{"formula": "CaPdBN", "sg": "P4/nmm, No. 129", "case": "(100) facet, slab thickness = 9.3 Å", "xc": "HISS", "ionization potential [eV]": 3.1}
{"formula": "ScPt2Zn", "sg": "I-4m2, No. 119", "case": "(100) facet, slab thickness = 5.7 Å", "xc": "r²SCAN", "electronic DOS in a window of about ±0.2 eV centered on the Fermi energy [states/eV per atom]": 0.651}
{"formula": "Ti4AgC3", "sg": "P6_3/mmc, No. 194", "case": "B_C (site 2 of 2), 16.7% B doping", "xc": "AM05", "electronic DOS in a window of about ±0.4 eV centered on the Fermi energy [states/eV per atom]": 0.531}
{"formula": "gallium monosulfide", "sg": "R-3m, No. 166", "case": "Ta_Ga, 1/14 substitution", "xc": "r2SCAN+D3(BJ)", "calculated largest gap near EF [eV]": 0.841, "calculated energy gap between occupied and unoccupied states [eV]": 0.841, "measured": "GaS (3-layer polytype, R-3m): band gap 2.55 eV (film, room-temperature photoluminescence)"}
{"formula": "HfPd2Au", "sg": "P4/mmm, No. 123", "case": "(110) facet, slab thickness = 12.1 Å", "xc": "r²SCAN", "electronic DOS in a window of about ±0.2 eV centered on the Fermi energy [states/eV per atom]": 0.382}
{"formula": "Ca2Hf3O8", "sg": "C2/m, No. 12", "case": "(110) facet, slab thickness = 5.5 Å", "xc": "PBEsol", "ionization potential [eV]": 5.9}
{"formula": "Ca2Pt3PdZn4", "sg": "C222, No. 21", "xc": "r²SCAN", "unit-cell parameter a [angstrom]": 5.885, "b lattice parameter [angstrom]": 5.887, "unit-cell edge length c [angstrom]": 10.62}
{"formula": "germanium(II) iodide", "sg": "P6_3mc, No. 186", "case": "Au_Ge, 1/8 substitution", "xc": "r2SCAN+rVV10", "energy of substitution [eV]": 1.3}